Simulation summary

| Compound | Symmetry | System | lab value | Method | Mean atomic volume [Å³ per atom] |
|---|---|---|---|---|---|
| RuNiCu2 | Cm | (100) biaxial strain, ε = +2% | - | PET-OMat-S (machine-learned potential) | 12 |
| Ba3ZrTi2O9 | P4/mmm | - | - | PBEsol | 13 |
| cubic SrTiO3 | - | (001) biaxial strain, ε = +3% | unstrained SrTiO3 (Pm-3m): volume 11.85 Å³/atom (diffraction) | PET-OMAD-S (machine-learned potential) | 12 |
| Ti3AlC2 MAX phase | - | uniaxial strain ε = -1.5% along [0001] | - | PBE | 13 |
| Pb2ZrNbO6 | P4/mmm | - | - | PBEsol | 14 |
| Hf3ZrS6Se2 | Pm | - | - | LDA | 21 |
| Ti4O5 | I4/m | external pressure of 12 GPa | - | PBE | 10 |
| CuPt | P4/mmm | external pressure of 4.5 GPa | - | MEAM (force field) | 13 |
| KInSe2 | I-42d | - | KInSe2 (C2/c): volume 31.17 Å³/atom (diffraction) | PET-OMat-S+D3(BJ) (machine-learned potential) | 32 |
| rock-salt TaC | Fm-3m | - | volume 11.04 Å³/atom (diffraction) | PBE | 11 |
| BaCdOSe | Cmcm | - | - | PBE | 24 |
| Ti4NbC2N3 | R3m | - | - | PET-MAD-S 1.6 (machine-learned potential) | 10 |
| ZrTiS4 | P-4m2 | at 2 GPa | - | PET-OMat-S (machine-learned potential) | 19 |
| elpasolite Cs2NaBiF6 | Fm-3m | - | volume 19.40 Å³/atom (diffraction) | PET-OMat-S (machine-learned potential) | 20 |
| Ga2AlAs2Sb | I-4m2 | - | - | PBE+D3 | 25 |
| HfPdSi | Pnma | at 10 GPa | HfPdSi (Pnma) at ambient pressure: volume 16.05 Å³/atom (diffraction) | CHGNet 0.3.0 (machine-learned potential) | 15 |
| InBr3 | R-3c | - | InBr3 (C2/m): volume 30.33 Å³/atom (diffraction) | r2SCAN | 30 |
| Ga4AsPN2 | P-42m | - | - | PBEsol | 16 |
| CsCl-type TlI | Pm-3m | - | volume 36.99 Å³/atom (diffraction) | PBE | 39 |
| WS2 | P6_3/mmc | uniaxial strain ε = +1.5% along [1-100] | unstrained WS2 (P63/mmc): volume 17.68 Å³/atom (diffraction) | GFN1-xTB (tight binding) | 17 |
| In2PSb | R3m | - | - | revPBE+D3(BJ) | 30 |
| CdSnO2 | P4mm | - | - | PBE+D3(BJ) | 17 |
| BaPbSn2O6 | I-42m | - | - | SevenNet-0 (machine-learned potential) | 14 |
| Au2CuSn3 | P-3m1 | - | - | PBEsol | 21 |
| TaVSe5 | I4mm | at 3 GPa | - | PBEsol | 34 |
| rock-salt InN | Fm-3m | - | InN (P63mc): volume 15.39 Å³/atom (diffraction) | rev-vdW-DF2 | 13 |
| WAl2 | Fm-3m | - | - | PET-MAD-S 1.6 (machine-learned potential) | 18 |
| rock-salt HfC | Fm-3m | +0.5% uniaxial strain along [001] | - | SevenNet-l3i5 (machine-learned potential) | 13 |
| Ti2CoAl | P4/mmm | - | - | MACE-MPA-0 (machine-learned potential) | 14 |
| PbSnSeTe | P4/mmm | - | - | LDA | 29 |
| In2AlP3 | P-3m1 | P-3m1 ordered phase, 17% dissimilar pairs | - | GFN1-xTB (tight binding) | 19 |
| Li3AgBr4 | R-3m | - | - | PBEsol | 21 |